{"formula": "AuSnAs (gold tin arsenide)", "sg": "P3m1, #156", "case": "substitutional Bi on the Sn site, on 1 of 9 sublattice sites", "xc": "HSE06", "remark": "doubtful: it includes the strain energy of another functional's geometry", "substitution energy E_sub [eV]": 0.27}
{"formula": "MgYPt2 intermetallic", "sg": "Fm-3m, #225", "case": "(110) surface, 7.0 Å thick film", "xc": "LDA", "remark": "doubtful: it includes the strain energy of another functional's geometry", "E_surf [J m⁻²]": 1.42}
{"formula": "Mo8Rh4AlNi3 intermetallic", "sg": "I4/mmm, #139", "xc": "r²SCAN", "average DOS within approximately ±0.4 eV of the Fermi level [states/eV per atom]": 0.824, "excess enthalpy over a mechanical mixture of P4/mmm Mo2RhAl and P4/mmm Mo2RhNi [meV/atom]": 12.99}
{"formula": "MgLa14Bi intermetallic", "sg": "P4/mmm, #123", "case": "neutral Bi on the La site (site 4 of 5), 32-atom host supercell", "xc": "HSE12", "average DOS within approximately ±0.4 eV of the Fermi level [states/eV per atom]": 1.000}
{"formula": "IrRhZnAl intermetallic", "sg": "F-43m, #216", "xc": "GGA-PBEsol", "average DOS within approximately ±0.4 eV of the Fermi level [states/eV per atom]": 0.303}
{"formula": "BaSc2O4 (barium scandium oxide)", "sg": "I41/amd, #141", "case": "substitutional Cl on the O site, on 1 of 16 sublattice sites", "xc": "HSE06", "calculated maximum bandgap in the neighbourhood of the Fermi energy [eV]": 3.329, "calculated occupied-unoccupied gap [eV]": 1.048, "total magnetization of the cell [μ_B]": 1, "highest spin magnetic moment among all atomic sites [μ_B]": 0.169}
{"formula": "FePd3 intermetallic", "sg": "I4/mmm, #139", "case": "neutral Pd on the Fe site, 32-atom host supercell", "xc": "GGA-PBEsol", "mean radial displacement of the defect's first coordination shell (positive outward) [angstrom]": 0.029, "largest displacement of a host atom [angstrom]": 0.043}
{"formula": "Cd4Hg3S5Se2", "sg": "Cm, #8", "case": "substitutional Sb on the Se site (next to 3 Cd and 1 Hg), on 1 of 6 sublattice sites", "xc": "r²SCAN", "substitution energy E_sub [eV]": 2.23}
{"formula": "LaAg9Zn3", "sg": "P-1", "case": "neutral Zn interstitial, 26-atom cell, from the pure elements", "xc": "MACE-MPA-0 (machine-learned potential)", "defect formation enthalpy ΔHf [eV]": 1.05}
{"formula": "B20 nickel monosilicide", "case": "substitutional Co on the Ni site, Co doping level: 25%", "xc": "HSE06", "average DOS within approximately ±0.4 eV of the Fermi level [states/eV per atom]": 0.178}
{"formula": "Nb2PdSi2", "sg": "P4/mbm", "case": "(101) surface, 12.7 Å film", "xc": "HSE06", "calculated bandgap energy [eV]": 0.00}
{"formula": "AuSbSe3Sr", "sg": "P21/m, #11", "case": "neutral Au monovacancy, 24-atom supercell, elemental reference states", "xc": "r²SCAN", "defect formation enthalpy ΔHf [eV]": 0.57}
{"formula": "GaAl6P2As5", "sg": "R3m", "case": "neutral As vacancy (site 3 of 5), 42-atom cell", "xc": "GGA-PBEsol", "remark": "doubtful: the moment doesn't fit the electron count, so bands are partly filled on this k-mesh", "calculated occupied-unoccupied gap [eV]": 0.000}
{"formula": "BaZrWN4 (barium zirconium tungsten nitride)", "sg": "P21/m, #11", "case": "(110) surface, 8.0 Å thick film", "xc": "HSE06", "remark": "doubtful: the cells may differ in a second way, such as a distortion that only some of them made, so their differences needn't come from the stated change", "E_surf [J m⁻²]": 0.81}
{"formula": "TmNi2P2 (thulium nickel phosphide)", "sg": "I4/mmm, #139", "case": "(100) surface, 3.8 Å thick film", "xc": "GGA-PBEsol", "vacuum work function [eV]": 3.91}
{"formula": "BiSbSc2", "sg": "R-3m, #166", "xc": "rev-vdW-DF2", "average DOS within approximately ±0.4 eV of the Fermi level [states/eV per atom]": 0.227}
{"formula": "InGa2Sb3 (indium gallium antimonide)", "sg": "Cc, #9", "xc": "r²SCAN", "a [angstrom]": 7.675, "lattice constant b [angstrom]": 13.32, "cell length c [angstrom]": 7.659}
{"formula": "Y6MnAs2 (yttrium manganese arsenide)", "sg": "P-62m, #189", "case": "(10-10) surface, 20.2 Å thick film", "xc": "HSE06", "calculated bandgap energy [eV]": 0.00}
{"formula": "ZrVAg", "sg": "P4/nmm", "case": "W substituting for V, 1 in 8", "xc": "r2SCAN+SOC", "remark": "doubtful: it includes the strain energy of another functional's geometry", "substitution energy E_sub [eV]": -0.02}
{"formula": "AlAs2Ga3N2", "sg": "Pm, #6", "case": "neutral Al on the As site (next to 4 Ga), 32-atom host supercell", "xc": "r²SCAN", "mean radial displacement of the defect's first coordination shell (positive outward) [angstrom]": -0.389, "largest displacement of a host atom [angstrom]": 1.092}
{"formula": "Ni6Co5Pt", "sg": "Pm", "xc": "GGA-PBEsol", "average DOS within approximately ±0.4 eV of the Fermi level [states/eV per atom]": 1.182, "degree of spin polarisation around EF [%]": -61.98, "highest spin magnetic moment among all atomic sites [μ_B]": 1.773, "excess enthalpy over a mechanical mixture of P2/m NiPt and P2/m NiCo [meV/atom]": 12.39}
{"formula": "CSi7", "sg": "P-4m2, #115", "case": "neutral C monovacancy, C-rich environment, 32 atoms per supercell", "xc": "SCAN", "remark": "doubtful: it includes the strain energy of another functional's geometry", "defect formation enthalpy ΔHf [eV]": 1.00}
{"formula": "CsPbBiCl6", "sg": "P312", "xc": "GGA-PBEsol", "VRH shear modulus G [GPa]": 3.35, "Young's modulus (Voigt–Reuss–Hill average) [GPa]": 9.15, "second-order elastic constant C11 [GPa]": 20.71, "second-order elastic constant C12 [GPa]": 14.95, "second-order elastic constant C13 [GPa]": 8.39}
{"formula": "La3Al2Sn2 intermetallic", "sg": "Immm, #71", "case": "(010) surface, 6.8 Å thick film", "xc": "GGA-PBEsol", "E_surf [J m⁻²]": 1.19}
{"formula": "CuAu2Te4 (copper gold telluride)", "sg": "C2/m, #12", "case": "substitutional Se on the Te site (7-fold site), on 1 of 16 sublattice sites", "xc": "r²SCAN", "average DOS within approximately ±0.4 eV of the Fermi level [states/eV per atom]": 0.463}
{"formula": "rubidium hexaiodopalladate", "sg": "I4/m, #87", "case": "neutral I monovacancy (5-fold site), 36-atom host supercell", "xc": "r²SCAN", "mean radial displacement of the defect's first coordination shell (positive outward) [angstrom]": 0.051, "largest displacement of a host atom [angstrom]": 0.221}
{"formula": "B2MnO6Ti", "sg": "R-3, #148", "case": "substitutional Al on the B site, Al doping level: 25%", "xc": "HSE06", "a [angstrom]": 4.785, "cell length c [angstrom]": 14.93, "average nearest-neighbor distance at the 3-coordinate dopant site [angstrom]": 1.799, "per-atom volume change ΔV/V0 [%]": 3.239}
{"formula": "Ag2BiO3", "sg": "Pnn2", "xc": "HSE06", "remark": "doubtful", "calculated maximum bandgap in the neighbourhood of the Fermi energy [eV]": 1.603, "experiment": "optical gap 1.25 eV (roughly, at an unstated temperature, by spectroscopic ellipsometry, on a polycrystal)"}
{"formula": "B2PV5", "sg": "I4/mcm, #140", "case": "neutral P monovacancy, 32-atom host supercell", "xc": "GGA-PBEsol", "average DOS within approximately ±0.4 eV of the Fermi level [states/eV per atom]": 0.556}
{"formula": "Yb3PbO", "sg": "Pm-3m", "xc": "optB86b-vdW", "average DOS within approximately ±0.4 eV of the Fermi level [states/eV per atom]": 0.058}
{"formula": "AgCu5Zn4", "sg": "P4/mmm", "case": "(101) surface, 11.4 Å film", "xc": "HSE12s", "remark": "doubtful: the k-mesh, or the interpolation on it, may be too coarse", "average DOS within approximately ±0.2 eV of the Fermi level [states/eV per atom]": 0.242}
{"formula": "CaZnAsCl", "sg": "R-3m", "case": "sheet, 1 layer", "xc": "optB86b-vdW", "EA [eV]": 4.11}